C6H20CuMnO16 (P-1): calculated and measured properties

Volume. Calculations give 8.38 Å³/atom with r²SCAN+U+rVV10. In the lab it is 8.78 Å³/atom (293 K, diffraction).